- tetragonal In$_{7}$RhAs$_{8}$S$_{32}$ in I$\bar{4}$: r2SCAN+rVV10 (remark: the magnetic order is undecided) net spin moment 0.04 μ_B/atom
- O3-NaRhO$_{2}$, (0001) face: r2SCAN (remark: may be polar) E$_{surf}$ 1.95 J m⁻²
- monoclinic Cd$_{5}$ZnO$_{6}$ in C2/m, (131) face: r2SCAN E$_{surf}$ 0.73 J m⁻²
- monoclinic BaPt$_{2}$In$_{3}$ in C2/m: r2SCAN cell volume per atom 24.0 Å^3/atom
- triclinic Ni$_{7}$MoO$_{16}$ in P$\bar{1}$: r2SCAN (remark: the magnetic order is undecided) highest magnetic moment on any atom 0.82 μB, μ$_{0M}$ 0.09 T, Fermi-level spin polarization magnitude 99 %, energy advantage of parallel spin alignment over the best alternative arrangement 0.0 meV per magnetic atom
- Magnéli phase V$_{4}$O$_{7}$: r2SCAN formation enthalpy -2.67 eV/atom; vs measured: formation enthalpy = -2692 kJ/mol, or -2.536 eV/atom (powder, 298.15 K, combustion calorimetry)
- Sr2AlO4 in I4/mmm: r2SCAN (remark: with most of the surface rearranged) A({001})/A$_{total}$ from the Wulff construction 35.2 %
- monoclinic Cu$_{16}$Fe$_{8}$SbSi$_{7}$Se$_{32}$ in C2: r2SCAN incompressibility 69 GPa
- Pd2ZrGa in Fm-3m, (111) surface: r2SCAN E$_{vac}$ − E$_{F}$ 4.74 eV
- tetragonal Sc$_{3}$Bi$_{2}$Te in I4/mmm: r2SCAN net spin moment 0.00 μ_B/atom
- monoclinic BaBe(AsO$_{4}$)F in Cc: r2SCAN (∂E$_{g}$/∂T)_V at T ≈ 300 K (fixed cell, r²SCAN phonons) -1.939 meV/K
- orthorhombic Co$_{3}$Pt$_{5}$ in Cmmm, interstitial zinc atom (Zn$_\text{i}$): r2SCAN (remark: with one Co atom pushed out of its site, with the framework broken) interstitial zinc binding energy -1.54 eV
- LiNbO3-type ZnSnO3 in R3c, neutral Zn vacancy: r2SCAN change in total cell magnetization due to one vacancy 1.99 μB
- HfTi2P in Cmcm, (130) surface: r2SCAN (remark: on (130), next to Hf and Ti) DFT-r2SCAN energy of side-by-side NH$_{3}$ dissociation products -3.17 eV
- CuAu-type NiPt, (101) face: r2SCAN DFT-r2SCAN H$_{2}$O adsorption energy -0.55 eV, DFT-r2SCAN NH$_{3}$ adsorption energy -0.92 eV, adsorption energy of H$_{2}$O relative to that of NH$_{3}$ at the r²SCAN level 0.365 eV
- monoclinic La$_{2}$SnTe in C2/c: r2SCAN+rVV10 formation enthalpy -1.43 eV/atom